crystal & symmetry & system & functional & remark & result & measured \\
\hline
Ge$_{11}$C & P3m1, no. 156 & (0001) in-plane biaxial strain of -0.8% & r²SCAN & - & lattice constant a 3.877 Å; lattice constant c 19.19 Å; density 5.391 g/cm³; mean distance to the nearest neighbour 2.327 Å; shortest distance from C to its first shell of neighbours 1.989 Å; longest distance from C to its first shell of neighbours 1.989 Å & - \\
LaZn$_3$Si$_2$ & P6/mmm, no. 191 & - & SevenNet-l3i5 (machine-learned potential) & - & lowest optical phonon at the zone centre (negative if imaginary) 55.61 cm⁻¹ & - \\
WC-type MoN & P-6m2 & - & r²SCAN & doubtful: it includes the strain energy of another functional's geometry & energy relative to the P63/mmc structure 92.09 meV/atom & - \\
CoIr$_3$ & Pmmm, no. 47 & - & MACE-MPA-0 (machine-learned potential) & - & formation energy 0.02 eV per atom & - \\
CuZn & R$\bar{3}$m, no. 166 & - & PET-OMAD-S (machine-learned potential) & - & volume 12.3 Å³ per atom & CuZn (Pm-3m): volume 12.77 Å³/atom (diffraction) \\
rock-salt platinum hydride & - & - & GGA-PBEsol & - & density of states within about 0.2 eV of the Fermi level 0.261 states/eV per atom; mean Fermi velocity 7.396 10⁵ m/s & - \\
WN2 & P63/mmc & -2.4% uniaxial strain along [0001] & PBE0@PBE & - & computed smallest direct gap 2.624 eV & - \\
rutile titanium dioxide & P4$_2$/mnm, no. 136 & (001) in-plane biaxial strain of -0.5% & Buckingham (force field) & - & energy relative to the unstrained cell 0.726 meV/atom; mean in-plane stress, positive in tension -2.313 GPa & - \\
Ca$_3$MnO$_4$ & P4/mmm, no. 123 & - & GGA-PBEsol & not the ground state & bulk modulus 122 GPa & - \\
SrCaPt10 & P6/mmm & - & GGA-PBE & - & density of states within about 0.4 eV of the Fermi level 0.711 states/eV per atom & - \\
PtPdSi2 & Pmn21 & +1% uniaxial strain along [100] & GGA-PBEsol & - & density of states within about 0.2 eV of the Fermi level 0.244 states/eV per atom; energy relative to the unstrained cell 0.482 meV/atom; uniaxial stress, positive in tension 1.278 GPa & - \\
B2 CoGa & Pm$\bar{3}$m, no. 221 & under uniaxial strain of -0.8% in the [111] direction & GGA-PBE & - & lattice constant a 2.878 Å; density 8.966 g/cm³; mean distance to the nearest neighbour 2.475 Å; shortest distance from Co to its first shell of neighbours 2.475 Å; longest distance from Co to its first shell of neighbours 2.498 Å; mean transverse strain 0.200 % & unstrained CoGa (CsCl (B2) type, Pm-3m): a = 2.87 Å \\
Y2ScAlN4 & R-3m & +1% biaxial strain in the (10-10) plane & GGA-PBE & - & volume 12.5 Å³ per atom & - \\
Al2PBi & R-3m & on the lattice of Al2PSb & SevenNet-l3i5 (machine-learned potential) & without LO-TO splitting & highest zone-center phonon 284 cm⁻¹ & - \\
TaNbP$_2$ & Imm2, no. 44 & (001) in-plane biaxial strain of +1% & PET-OMAD-S (machine-learned potential) & - & energy relative to the unstrained cell 3.235 meV/atom; mean in-plane stress, positive in tension 3.367 GPa & - \\
Ga$_3$AlN$_3$P & Cm, no. 8 & - & PET-MAD-S 1.6 (machine-learned potential) & - & bulk modulus 152 GPa & - \\